DFT results

TiTaS$_{3}$Se (P3m1) by r2SCAN-L -> calculated band-gap energy 0.00 eV
CsNbCl$_{6}$ (R-3m) by SCAN+rVV10 -> average volume per atom 30.7 A^3/atom
Mo$_{2}$VC (P6$_{3}$/mmc), on the lattice of Ti2VC by PBEsol+DMFT -> highest long-lived on-site d-electron moment in the paramagnetic (PM) phase 0.645 μB, largest instantaneous d-electron local moment 2.051 μB, effective mass enhancement 1.446
HfTa$_{3}$Rh$_{4}$ (Cm), +1.6% biaxial strain in the (001) plane by DFT-PBEsol -> lattice parameter a 5.830 Å, b-axis lattice constant 9.242 Å, unit cell dimension c 5.324 Å, mass density 14.51 g cm⁻³, mean distance to the closest neighbouring atom 2.601 Å, d$_{min}$(Rh–first shell) 2.585 Å
Li$_{2}$CdSnBr$_{6}$ (R3), +1.5% biaxial strain in the (10-10) plane, other dimensions held by hybrid DFT (HSE06) -> calculated E$_{g}$^dir 3.478 eV, E$_{strain}$ 2.024 meV/atom, average in-plane stress (tensile positive) 0.746 GPa
MnPt$_{5}$ (Cmmm), +2% biaxial strain in the (010) plane, other dimensions held by hybrid DFT (HSE06) -> magnetic moment 1.04 Bohr magnetons per atom
VHf2WC4 (Pmmm) by rev-vdW-DF2 -> average DOS within approximately ±0.2 eV of the Fermi level 0.425 states/eV per atom
LaPdGaAl (R3m) by HISS -> calculated band-gap energy 0.00 eV
Cu$_{2}$ScGaS$_{4}$ (I-4) by DFT (LDA) -> average volume per atom 18.8 A^3/atom
RbIBr$_{2}$ (R-3m) by HSEsol -> average volume per atom 36.6 A^3/atom
ordered BaIn$_{0.5}$Al$_{1.5}$ (Cm) by DFT-PBEsol -> average volume per atom 27.3 A^3/atom
CuAg2VTe4 (P-42m) by PET-OMAD-S (machine-learned potential) -> bulk modulus 20 GPa
Rh5Cd (P4/mmm), +2.4% uniaxial strain along [110] by TASK -> average DOS within approximately ±0.2 eV of the Fermi level 1.267 states/eV per atom
NaBi$_{2}$TaO$_{6}$ (R3), +3% biaxial strain in the (10-10) plane, other dimensions held by DFT (r2SCAN) -> lowest zone-center optical phonon frequency (negative if imaginary) 65.58 cm-1, mean high-frequency relative permittivity 4.817, polarization-averaged long-wavelength refractive index 2.195
SrHe2TiF6 (Fm-3m) by DFT (LDA) -> total (electronic + ionic) dielectric constant 5.9
HgZn5S3Se3 (P3m1) by PBEsol+U -> average volume per atom 21.4 A^3/atom
LiRuF$_{6}$ (R-3) by DD-PBE0 -> maximum spin magnetic moment on a single atom 1.987 μB
Ca2SnPtO6 (C2/m) by DFT (LDA) -> directional harmonic mean hole mass ⟨1/m$_{h}$*⟩⁻¹ 2.830 m_0, CaPtO$_{3}$–CaSnO$_{3}$ mixing energy (Cmcm endmembers as reference) 11.37 meV/atom
IrB (P6$_{3}$/mmc) by SOGGA -> average volume per atom 10.3 A^3/atom
Cu$_{5}$NiSn$_{2}$ (I4/mmm) by vdW-DF-cx (remark: doubtful: it includes the strain energy of another functional's geometry) -> E$_{form}$ -0.03 eV per atom
Zr$_{2}$Ni$_{2}$Ga (Cmmm) by SevenNet-l3i5 (machine-learned potential) -> average volume per atom 16.3 A^3/atom
MoPt$_{3}$ (Pmmn) by PBEsol+DMFT -> calculated band-gap energy 0.00 eV
ScHfAl (P4/nmm) by HSEsol+SOC -> calculated band-gap energy 0.00 eV
Zn$_{6}$STe$_{5}$ (C222) by r2SCAN-L (remark: doubtful: it includes the strain energy of another functional's geometry) -> E$_{form}$ -0.58 eV per atom
RbNaTeCl$_{6}$ (P312) by r2SCAN+D3(BJ) (remark: without LO-TO splitting) -> highest phonon wavenumber at q = 0 (without LO–TO splitting) 281 cm-1
SnGeSiO$_{6}$ (P312) by DFT-PBEsol -> average volume per atom 9.7 A^3/atom
SrB$_{2}$SiO$_{6}$ (R-3) by MACE-MPA-0 (machine-learned potential) -> G$_{Hill}$ 67.89 GPa, Hill Young's modulus E$_{H}$ 174.0 GPa, C$_{11}$ 329.8 GPa, C$_{12}$ 73.78 GPa, C$_{13}$ 83.32 GPa, C$_{33}$ 142.9 GPa
ordered Hf$_{0.5}$Zr$_{1.5}$ZnN (Cm) by DFT (r2SCAN) -> average distance from Hf to its 3 nearest neighbors 2.196 Å, average distance from Zr to its 3 nearest neighbors 2.291 Å
ordered Mg$_{0.5}$Hg$_{0.5}$S (R3m), at 3 GPa by DFT (r2SCAN) -> volumetric change -4.485 %
A15 V$_{3}$Si by MACE-MPA-0 (machine-learned potential) -> average volume per atom 12.7 A^3/atom; vs experimental value: volume = 13.30 Å³/atom (diffraction)
RhCu$_{5}$ (P4/mmm) by r2SCAN+rVV10 -> average DOS within approximately ±0.2 eV of the Fermi level 0.630 states/eV per atom
TaAgGa$_{2}$ (P4/mmm) by hybrid DFT (HSE06) (remark: without LO-TO splitting) -> highest phonon wavenumber at q = 0 (without LO–TO splitting) 209 cm-1